Within HSE06, CdZn5STe3Se2 [Cm] is found to have a mass per unit volume of 5.326 g/cm^3, a mean NN distance of 2.501 Å, a unit-cell edge length a of 15.68 Å, a unit cell dimension b of 4.191 Å, a cell parameter along the c axis of 9.988 Å and a conventional-cell β of 105.9 deg.
Within PET-OMAD-S (machine-learned potential), YScIn2N4 [P4mm] is found to have an elastic stiffness coefficient c44 of 115.6 GPa, a ν_VRH of 0.241, a v_L (polycrystal) of 6.689 km s⁻¹, a transverse elastic wave velocity in the polycrystal of 3.905 km s⁻¹ and a Debye temperature Θ_D from the average sound velocity of 552.8 K.
Within PBEsol, WMoGe2Si2 [Cm] (remark: without LO-TO splitting) is found to have a highest-frequency Γ mode without LO–TO splitting of 398 cm⁻¹.
MnIrCoGe [F-43m] (at 12 GPa) was studied in LAK, where its V/N equals 12.8 Å3/atom.
PtIr2Cu3 [P-6m2] was studied in LDA, where its formation energy equals 0.08 eV/atom.
Cd3HgS2Te2 [P3m1] was studied in MACE-MPA-0 (machine-learned potential), where its compression modulus equals 39 GPa.
Mn5Pd [P4/mmm] was studied in PBEsol (remark: doubtful), where its compression modulus equals 164 GPa.
Within HISS, W3MoC4 [P-6m2] is found to have a mean density of states in a window of roughly ±0.2 eV centred on E_F of 0.092 states/eV per atom.
Within MACE-MPA-0 (machine-learned potential), Y5Si2O12 [C2/m] is found to have a formation energy of -3.37 eV/atom.
Within r²SCAN+SOC, Cu2ZnGeTe3S [Cm] (remark: doubtful: it includes the strain energy of another functional's geometry) is found to have a ΔE_mix vs. I-42m Cu2ZnGeTe4 and I-42m Cu2ZnGeS4 of 28.19 meV/atom.
Pb2ZrHfO6 [R3m] was studied in HSE06, where its compression modulus equals 134 GPa.
Within rVV10, ZrS2 [P63mc] (+2% [11-20] uniaxial strain) (remark: without LO-TO splitting) is found to have a highest-frequency Γ mode without LO–TO splitting of 326 cm⁻¹. As measured, unstrained ZrS2 (P-3m1) has a highest zone-centre phonon of 335 cm⁻¹ (Raman at room temperature).
Within PBEsol, In2GaAlP3Sb [Cm] (+2% (001) biaxial strain, out-of-plane dimension fixed) is found to have a frequency of the lowest Γ-point optical mode (negative values denote imaginary frequencies) of 59.38 cm⁻¹.
Within HSE06, RuTiAl [I4mm] is found to have a mean density of states in a window of roughly ±0.4 eV centred on E_F of 0.252 states/eV per atom, a spin polarization near E_F of 60.95 %, a highest Gamma-point phonon wavenumber of the calculated cell of 401.3 cm⁻¹, a largest on-site spin moment of 0.702 μ_B and a ΔE_mix vs. I4/mmm RuAl2 and I4/mmm RuTi2 of -11.63 meV/atom.
Within PBEsol, CdAl2O4 [Pnma] is found to have a V/N of 9.4 Å3/atom.
Within r2SCAN, CuNbO3 [C2/m] ((100) in-plane biaxial strain of -3%) is found to have a longest O–X distance (X = first-shell neighbor) of 2.037 Å and a strain along the (100) plane normal of 1.157 %.
Within PBEsol, AgBS2 [I-42d] is found to have a compression modulus of 106 GPa.
Within PET-OMat-S+D3(BJ) (machine-learned potential), AgZn2GaSe4 [I-42m] (+2.4% [110] uniaxial strain) is found to have a V/N of 23.8 Å3/atom.
Zn2GeO4 [I-42m] was studied in r²SCAN+D3(BJ)-ATM, where its V/N equals 13.0 Å3/atom. When Zn2GeO4 (R-3) is measured, the volume is 13.41 Å³/atom (diffraction).
Within PET-OMAD-S (machine-learned potential), Hf4AlSnC2 [P-6m2] is found to have an elastic stiffness coefficient c44 of 89.03 GPa, a ν_VRH of 0.230, a v_L (polycrystal) of 4.721 km s⁻¹, a transverse elastic wave velocity in the polycrystal of 2.796 km s⁻¹ and a Debye temperature Θ_D from the average sound velocity of 361.2 K.
TiVW6 [P4/mmm] was studied in PET-MAD-S 1.6 (machine-learned potential), where its frequency of the lowest Γ-point optical mode (negative values denote imaginary frequencies) equals 120.1 cm⁻¹.
Within PBEsol, Ba2MnZn2Sb2O2 [I4/mmm] is found to have a net magnetization of 0.54 Bohr magnetons per atom.
Within DD-RSH-CAM, MgScNO [P4/mmm] (+2.4% [001] uniaxial strain) is found to have a calculated smallest direct gap of 2.316 eV.
Within PET-OMAD-S (machine-learned potential), In2Al2AsSb3 [P-4m2] is found to have a compression modulus of 49 GPa.